First-principles data

[HSEsol] Mg2CuPt3Zn6 (Imm2): average volume per atom = 16 Å³ per atom
[PET-OMat-S (machine-learned potential)] Ti4Ga3Si5 (Cm): average volume per atom = 15 Å³ per atom
[PET-OMat-S (machine-learned potential)] RePt8 (I4/mmm): average volume per atom = 15 Å³ per atom
[hybrid DFT (HSE06)] PbTe (P6_3/mmc): average volume per atom = 35 Å³ per atom [measured: PbTe (Fm-3m): volume = 33.61 Å³/atom (298 K, diffraction)]
[EAM (force field)] TaW3Mo4 (Pmmm): average volume per atom = 16 Å³ per atom
[DFT (r2SCAN)] BiScO3 (R3c): average volume per atom = 14 Å³ per atom [measured: BiScO3 (C2): volume = 13.73 Å³/atom (diffraction)]
[hybrid DFT (HSE06)] LaCoAl5 (P4/mmm), under 1.5 GPa pressure: average volume per atom = 18 Å³ per atom
[WC] HfTaVSi6 (P2): average volume per atom = 14 Å³ per atom
[PET-MAD-S 1.6 (machine-learned potential)] K3Bi3TeS2Se3 (Cm): average volume per atom = 31 Å³ per atom
[PET-OMat-S (machine-learned potential)] Ti2PdAu (Fm-3m): average volume per atom = 17 Å³ per atom
[PET-OMAD-S (machine-learned potential)] SrBiBS4 (C2/m): average volume per atom = 22 Å³ per atom
[DFT (PBEsol)] Ca2LuWO6 (C2/m): average volume per atom = 13 Å³ per atom
[SG4] Au2HgGeTeSSe2 (P1): average volume per atom = 25 Å³ per atom
[WC] CdSnO3 (P21/m), -2.25% uniaxial strain along [010]: average volume per atom = 15 Å³ per atom
[DFT (r2SCAN)] YPtP (P-6m2): average volume per atom = 19 Å³ per atom
[DFT (r2SCAN)] Cr6AlSi (P4/mmm) (remark: doubtful): average volume per atom = 13 Å³ per atom
[LAK] HfZrSn2As2 (P4mm): average volume per atom = 22 Å³ per atom
[MS0] Cd2Zn2S3Te (P3m1): average volume per atom = 25 Å³ per atom
[HSEsol] chalcopyrite-type ZnSiP2, uniaxial strain ε = +1.6% along [100]: average volume per atom = 19 Å³ per atom
[DFT (LDA)] Li5AuCu4 (Cmmm): average volume per atom = 12 Å³ per atom
[TPSS] Ba2TiSnSe6 (Fm-3m): average volume per atom = 28 Å³ per atom
[DFT (r2SCAN)] delafossite AgAlO2 (R-3m), -1.5% biaxial strain in the (10-10) plane: average volume per atom = 11 Å³ per atom [measured: unstrained AgAlO2 (P63/mmc): volume = 11.09 Å³/atom (diffraction)]
[r2SCAN+SOC] KNaMg2Bi2 (P4mm): average volume per atom = 32 Å³ per atom
[hybrid DFT (HSE06)] WC-type MoN (P-6m2): average volume per atom = 10 Å³ per atom [measured: MoN (P63mc): volume = 10.01 Å³/atom (diffraction)]
[BEEF-vdW] TiAl7 (P2/m): average volume per atom = 16 Å³ per atom
[DFT (r2SCAN)] VRh (Pm-3m): average volume per atom = 14 Å³ per atom [measured: VRh (P4/mmm): volume = 13.58 Å³/atom (diffraction)]
[DFT (PBEsol)] KAuSe2 (P4/mbm), under biaxial strain of -3% in the (100) plane: average volume per atom = 26 Å³ per atom [measured: unstrained KAuSe2 (P4/mbm): volume = 27.16 Å³/atom (diffraction)]
[TM] ScAgSe2 (P-42_1m): average volume per atom = 21 Å³ per atom
[TM] IrIn6 (P4/mmm), under 4 GPa pressure: average volume per atom = 22 Å³ per atom
[MACE-MPA-0+D3(BJ) (machine-learned potential)] BaCaO2 (P6_3/mmc): average volume per atom = 17 Å³ per atom
[vdW-DF-cx] alpha-Ti (P63/mmc): average volume per atom = 17 Å³ per atom [measured: volume = 17.66 Å³/atom (diffraction)]
[DFT (PBEsol)] Sr2HfTe4 (Pbam): average volume per atom = 34 Å³ per atom